Calculated properties

## scheelite-type sodium periodate
G0W0 with the Bethe-Salpeter equation (from r2SCAN) results
calculated optical gap by G0W0 and the Bethe-Salpeter equation: 3.60 eV
energy of the lowest direct exciton by G0W0 and the Bethe-Salpeter equation: 3.61 eV
calculated binding energy of the exciton that the optical gap counts: 1.43 eV

## Co8O9 [P-31m]
r2SCAN+U results
density: 6.25 g/cm³
energy above competing phases: 110 meV/atom

## Cs3ScSb2 [Ibam]
DFT-HSE06 results
calculated least direct gap: 1.23 eV

## Tb2CF2 [P-3m1]
DFT-r2SCAN results
volume: 15 Å³ per atom

## ThTi2N4 [Pna2_1]
DFT-r2SCAN results
formation energy: -1.7 eV per atom

## Ti3Co3BeSi2 [P-62m]
DFT-PBE results
calculated band gap: 0.0 eV

## La2Au2ZnSi [Pmc2_1]
a learned potential, which relaxed it where DFT didn't results
volume, as a learned potential alone relaxes it: 22.66 Å³ per atom
formation energy, as a learned potential alone relaxes it: -0.724 eV per atom
energy above rivals, as a learned potential alone relaxes it: 37 meV per atom

## FeCo3N [Pm-3m], double counting: fixed, kelvin: 600
PBEsol+DMFT at 600 K with a fixed double counting, paramagnetic results
paramagnet's gap by DMFT: 0.0 eV
paramagnet's largest lasting local moment along one axis by DMFT: 2.9 μB
largest instantaneous local moment along one axis by DMFT: 3.00 μB

## MgH10SO8 [P1]
a learned potential, on a structure that the potential relaxed and DFT didn't results
volume by a learned potential, on a structure that it relaxed and DFT didn't: 8.27 Å³ per atom
energy above rivals by a learned potential, on a structure that it relaxed and DFT didn't: 36 meV per atom

## manganese mononitride [Cccm]
DFT-r2SCAN results
calculated band gap: 0.3 eV

## bismuth monoselenide [Pnnm]
r2SCAN+rVV10 results
formation energy: -0.3 eV per atom
expt.: BiSe (P-3m1): formation enthalpy = -44 kJ/mol, or -0.228 eV/atom (298.15 K, solution calorimetry)

## CoFeCl6 [P2/m]
r2SCAN+rVV10 results
largest atomic moment: 3.95 μB
magnetisation: 0.00 T
lead of parallel spins over the best other order: -7 meV per magnetic atom

## HgBeF4 [Cmcm]
DFT-HSE06 results
net magnetic moment: 0.0 μB per atom

## Cs3FeWO5 [Cmc2_1]
r2SCAN+U results
density: 4.51 g/cm³
energy above competing phases: 108 meV/atom

## lithium lutetium silicate [I-4]
DFT-r2SCAN results
formation energy: -3.1 eV per atom

## C3H4N2I [P-1]
r2SCAN+D4 results
net magnetic moment: 0.0 μB per atom

## RbLi2YF6 [P2/c]
DFT-r2SCAN results
volume: 12 Å³ per atom

## CaSnN2 [R-3m]
r2SCAN+rVV10 results
volume: 13 Å³ per atom

## Hg2GeSe4 [I-4]
DFT-HSE06 results
calculated band gap: 1.3 eV
expt.: band gap = 1.17 eV (powder, UV-vis diffuse reflectance)

## Ba2ThHfO6 [R-3]
DFT-r2SCAN results
density: 7.90 g/cm³
energy above competing phases: 38 meV/atom
cohesive energy: 6.96 eV/atom

## ErFeO3 [Pnma]
r2SCAN+U+V (U and V by linear response) results
remark: 4f moments left out
largest moment of an atom by r2SCAN+U+V: 4.01 μB

## barium thorate [I4/mcm]
DFT-r2SCAN results
volume: 18 Å³ per atom
expt.: BaThO3 (Pm-3m): volume = 17.98 Å³/atom (diffraction)

## CuFe2CrS5 [Pm]
DFT-r2SCAN results
volume: 19 Å³ per atom

## Ir2Sn [Pnma]
DFT-PBE results
formation energy: 0.1 eV per atom